Computed values

According to HSE06, RbTaO₂(SeO₄) (#11) has a calculated E_gap of 5.00 eV. At the the Hubbard-I limit (on PBEsol, with multiplets scaled to measurement) level, Tb3Mg11Ru2 (P4/mmm) shows a f-ion oxidation state (Hubbard-I) of 3 and an energy cost of promoting an electron from the occupied bands into the f states within Hubbard-I of 3.8 eV.